monoclinic SnSSe in P2/m / optB88-vdW / theoretical energy band gap 0.6 eV; vs lab value: SnSSe (alloy, P-3m1): band gap 1.59 eV (nanostructure, diffuse reflectance)
Ga5AlAs6 in P3m1 / LDA+SOC / theoretical energy band gap 0.4 eV
orthorhombic NbW2Si6 in Fmmm, -2% strain applied along the [001] axis / PBEsol / theoretical energy band gap 0.0 eV
trigonal PbZnS2 in P3m1 / PBEsol / theoretical energy band gap 0.7 eV
orthorhombic Sn5GePb4 in Imm2 / LDA / theoretical energy band gap 0.0 eV
monoclinic PtCrO2 in C2/m / SCAN / theoretical energy band gap 0.0 eV
B1 RbBr, -2% strain applied along the [001] axis / HSE06@PBE / theoretical energy band gap 5.5 eV; vs lab value: unstrained RbBr (rock salt, Fm-3m): band gap 7.2 eV (mostly low-temperature values)
hexagonal CdS in P6_3/mmc / PBE / theoretical energy band gap 0.5 eV; vs lab value: CdS (greenockite, P63mc): band gap 2.4 eV
rhombohedral ZrBr in R-3m, (0001)-plane biaxial strain: +0.8% / vdW-DF-cx / theoretical energy band gap 0.0 eV
NaInW2O8 in P2/c, P2/c order with 0% unlike pairs / vdW-DF / theoretical energy band gap 3.3 eV
monoclinic InAl3N4 in Pm, (001)-plane biaxial strain: +4.5% / PBEsol / theoretical energy band gap 1.7 eV
rhombohedral Ga3AlSb4 in R3m / HSEsol / theoretical energy band gap 0.9 eV